DFT results

According to HSE06, rhombohedral AgLaO₂ (R3̄m, No. 166) has a computed band gap E_g of 4.23 eV. According to r2SCAN, hexagonal BeTi₆Te₂ (P6̄2m, No. 189) has a computed band gap E_g of 0.00 eV. According to HSE06, tetragonal BiMgK (P4/nmm, No. 129) has a computed band gap E_g of 0.98 eV. When it is measured, the band gap is 0.02 eV (single crystal, 5.2 K, scanning tunnelling spectroscopy). At the HSE06 level, cubic BN shows a computed band gap E_g of 5.80 eV. In the lab, BN (F-43m) shows a band gap of 6.4 eV (zincblende, 300 K). At the optB86b-vdW level, rhombohedral SnCu₂Br₆ (R3̄, No. 148) shows a computed band gap E_g of 0.07 eV. According to HSE06, CdZnSe2 (R3m) has a computed band gap E_g of 1.73 eV. Measurements on CdZnSe2 (alloy, F-43m) find a band gap of 2.1 eV (experimental value quoted from Adachi's 2009 compilation). At the HSE06 level, CaGeTe2 (Pm) shows a computed band gap E_g of 1.32 eV. According to HSE06, WMoO6 (R3) has a computed band gap E_g of 3.72 eV.